Simulation summary

AgPd2Sr2 in P4/mbm
functional: PBEsol
remark: without LO-TO splitting
highest Γ-point phonon frequency: 167 cm⁻¹

CSe2 in P42/mnm, at 3 GPa
functional: r2SCAN+D3(BJ)
remark: without LO-TO splitting
highest Γ-point phonon frequency: 1304 cm⁻¹

Li6MoO6 in R-3
functional: PBEsol
remark: without LO-TO splitting
highest Γ-point phonon frequency: 743 cm⁻¹

Cr3Ru4Zn in R-3m
functional: PET-OMat-S (machine-learned potential)
remark: without LO-TO splitting
highest Γ-point phonon frequency: 238 cm⁻¹

BaGe2PbRh in I4mm
functional: SevenNet-l3i5 (machine-learned potential)
remark: without LO-TO splitting
highest Γ-point phonon frequency: 191 cm⁻¹

layered LiCoO2 in R-3m
functional: PBEsol
remark: without LO-TO splitting
highest Γ-point phonon frequency: 586 cm⁻¹
measured: highest zone-centre phonon = 595 cm⁻¹ (rhombohedral layered, Raman spectroscopy)

BaAuZn2Ga in I4mm
functional: PET-OMat-S (machine-learned potential)
remark: without LO-TO splitting
highest Γ-point phonon frequency: 165 cm⁻¹

MoNi2TaTi2 in P4mm
functional: HSE06
remark: without LO-TO splitting
highest Γ-point phonon frequency: 265 cm⁻¹

C20H12F2N4O4 in Cc
functional: rVV10
remark: without LO-TO splitting
highest Γ-point phonon frequency: 3180 cm⁻¹

Al4Fe5Mn in P4/mmm
functional: MACE-MPA-0 (machine-learned potential)
remark: without LO-TO splitting
highest Γ-point phonon frequency: 304 cm⁻¹

ordered Ga0.625Al0.375Bi in R3m
functional: PET-OMAD-S (machine-learned potential)
remark: without LO-TO splitting
highest Γ-point phonon frequency: 291 cm⁻¹

C13H16Ru in P-1, under 8 GPa pressure
functional: rVV10
remark: without LO-TO splitting
highest Γ-point phonon frequency: 3215 cm⁻¹

Br2ClRb3 in P-3m1
functional: LDA
remark: without LO-TO splitting
highest Γ-point phonon frequency: 148 cm⁻¹

HgBe7S6Se2 in P3m1
functional: PET-OMat-S (machine-learned potential)
remark: without LO-TO splitting
highest Γ-point phonon frequency: 632 cm⁻¹

Co6Ni5Pt in Immm
functional: EAM (force field)
remark: without LO-TO splitting
highest Γ-point phonon frequency: 310 cm⁻¹

BInPSb in Pmmm
functional: PET-OMAD-S (machine-learned potential)
remark: without LO-TO splitting
highest Γ-point phonon frequency: 291 cm⁻¹

Mo3Zr4 in I4/mmm
functional: PET-OMat-S (machine-learned potential)
remark: without LO-TO splitting
highest Γ-point phonon frequency: 242 cm⁻¹

BaCr2O5 in Pmmn
functional: r²SCAN
remark: without LO-TO splitting
highest Γ-point phonon frequency: 897 cm⁻¹

CuNaSe in Cmme
functional: MACE-MPA-0 (machine-learned potential)
remark: doubtful: it relaxed to a cell whose proportions differ from the given one's by over 8%; without LO-TO splitting
highest Γ-point phonon frequency: 302 cm⁻¹

Si3TaTi2 in Cmmm
functional: PET-MAD-S 1.6 (machine-learned potential)
remark: without LO-TO splitting
highest Γ-point phonon frequency: 384 cm⁻¹

La2O5Si in C2/c, under biaxial strain of -3% in the (001) plane
functional: PBEsol
remark: without LO-TO splitting
highest Γ-point phonon frequency: 945 cm⁻¹

C2GaSTi4 in P-6m2
functional: HSE06
remark: without LO-TO splitting
highest Γ-point phonon frequency: 652 cm⁻¹

Al2Cu4Ni in R-3m
functional: EAM (force field)
remark: doubtful: it relaxed to a cell whose proportions differ from the given one's by over 8%; without LO-TO splitting
highest Γ-point phonon frequency: 280 cm⁻¹

C7H7ClO4 in P-1, under 2 GPa pressure
functional: rVV10
remark: without LO-TO splitting
highest Γ-point phonon frequency: 3417 cm⁻¹

Fe4Hf3Nb in P4/mmm
functional: SevenNet-l3i5 (machine-learned potential)
remark: without LO-TO splitting
highest Γ-point phonon frequency: 256 cm⁻¹

AlCdGaPtSc4 in R3m
functional: MACE-MPA-0 (machine-learned potential)
remark: without LO-TO splitting
highest Γ-point phonon frequency: 253 cm⁻¹

Ba2Ca2Zn2AsPBi2 in Cm
functional: MACE-MPA-0+D3(BJ) (machine-learned potential)
remark: without LO-TO splitting
highest Γ-point phonon frequency: 235 cm⁻¹

BiPd6Ta in P4/mmm
functional: rev-vdW-DF2
remark: without LO-TO splitting
highest Γ-point phonon frequency: 206 cm⁻¹

Cl6Rb2ScTl in P4/mmm
functional: PET-OMAD-S (machine-learned potential)
remark: without LO-TO splitting
highest Γ-point phonon frequency: 370 cm⁻¹

Li2ZrBr6 in P-31m
functional: rev-vdW-DF2
remark: without LO-TO splitting
highest Γ-point phonon frequency: 292 cm⁻¹

CN3Ru3Ti in P3m1
functional: MACE-MPA-0 (machine-learned potential)
remark: without LO-TO splitting
highest Γ-point phonon frequency: 491 cm⁻¹

Al3NiRh in P3m1
functional: HSE06
remark: without LO-TO splitting
highest Γ-point phonon frequency: 372 cm⁻¹